Calculated properties

[r2SCAN] orthorhombic AgTlMnTe2 (space group F222), at 1 GPa: theoretical band-gap energy = 0.97 eV
[HSEsol] AgInTe2 (space group I-42d): theoretical band-gap energy = 0.87 eV; vs measured: band gap = 1.0 eV (bulk)
[HSE06] cubic Na4HF3 (space group Pm-3m): theoretical band-gap energy = 6.68 eV
[r2SCAN] Pt4Cu3 (space group R3), -1% uniaxial strain along [1-100]: theoretical band-gap energy = 0.00 eV
[DD-r2SCANH] triclinic CdClI (space group P-1), Cm configuration, 58% heteroatomic pairs: theoretical band-gap energy = 4.30 eV
[PBEsol] orthorhombic SrAu2GeS2Se2 (space group P21212), P21212 configuration, 46% heteroatomic pairs (remark: doubtful: it relaxed to a cell whose proportions differ from the given one's by over 8%): theoretical band-gap energy = 0.88 eV
[r2SCAN] In2Al2BP5 (space group Cm), -2.4% biaxial strain in the (010) plane: theoretical band-gap energy = 0.86 eV
[PBEsol] monoclinic ScTaCoSi2 (space group C2/m), (010) in-plane biaxial strain of +2%, no out-of-plane cell relaxation: theoretical band-gap energy = 0.00 eV
[PBEsol] tetragonal MnCoZn2 (space group P4/mmm): theoretical band-gap energy = 0.00 eV
[HISS] monoclinic Hf2ReS3Se3 (space group Cm), +1% equibiaxial strain in (001): theoretical band-gap energy = 0.00 eV
[rev-vdW-DF2] monoclinic ordered Zr0.5Hf0.5SeTe (space group P2/m): theoretical band-gap energy = 0.00 eV
[PBEsol] K2PdS2 (space group Cmc21): theoretical band-gap energy = 1.12 eV
[HSEsol+SOC] tetragonal La2Cu3Al4Ge (space group P-4m2): theoretical band-gap energy = 0.00 eV
[HSE06+D3] trigonal ordered Sb2S1.5SeTe0.5 (space group P3m1), -0.75% strain applied along the [1-100] axis: theoretical band-gap energy = 0.68 eV
[CAM-B3LYP] Ag2CdGeSeTe3 (space group Cm), Cm order with 50% unlike pairs: theoretical band-gap energy = 2.91 eV
[HSE06+D3(BJ)] trigonal ordered Ga0.5Al0.5Te0.125Se0.875 (space group P3m1), (0001) in-plane biaxial strain of +1.5%, no out-of-plane cell relaxation: theoretical band-gap energy = 1.62 eV
[PBEsol+DMFT] NbMoN2 (space group P-6m2): theoretical band-gap energy = 0.00 eV
[r2SCAN+D3(BJ)] orthorhombic MoP2 (space group Cmc21), +0.75% strain applied along the [100] axis: theoretical band-gap energy = 0.00 eV; vs measured: unstrained MoP2 (orthorhombic Cmc21): band gap = 0 eV (metallic, no gap)
[WC] tetragonal CaCoGe (space group P4/nmm): theoretical band-gap energy = 0.00 eV
[r2SCAN] hexagonal HfN (space group P63/mmc), -1.5% strain applied along the [0001] axis: theoretical band-gap energy = 0.00 eV; vs measured: unstrained HfN (Fm-3m): band gap = 0 eV (a metal, no gap)
[AM05] NiAs-type AuSn, -0.75% strain applied along the [0001] axis: theoretical band-gap energy = 0.00 eV; vs measured: unstrained AuSn (B8_1, P63/mmc): band gap = 0 eV (a metal, no gap)
[AM05] tetragonal SrMoS4 (space group I41/amd), +1.5% equibiaxial strain in (001): theoretical band-gap energy = 1.15 eV
[HSE06] tetragonal BaMgMnO4 (space group I4mm): theoretical band-gap energy = 2.09 eV
[rSCAN] CsNa2As (space group R-3m): theoretical band-gap energy = 0.44 eV
[HSE06] monoclinic FePt2Ni4 (space group C2/m): theoretical band-gap energy = 0.00 eV
[HISS] monoclinic C10H10Cl4N2Pt (space group C2/m): theoretical band-gap energy = 2.52 eV
[PBEsol] trigonal La6Co2Pt (space group P-31m), lattice parameters set to La6Co2Ni values: theoretical band-gap energy = 0.00 eV
[PBE0] Na2PbBr4 (space group C2/m): theoretical band-gap energy = 4.41 eV
[r2SCAN+D3(BJ)] triclinic C8H6Cl4 (space group P-1), lattice parameters set to C8H6Br4 values: theoretical band-gap energy = 3.61 eV
[HSE06] rhombohedral IrCu3Al3 (space group R3m): theoretical band-gap energy = 0.00 eV
[LDA] tetragonal TiSeS (space group P-4m2): theoretical band-gap energy = 0.46 eV
[r2SCAN] orthorhombic VNi (space group Pmma): theoretical band-gap energy = 0.00 eV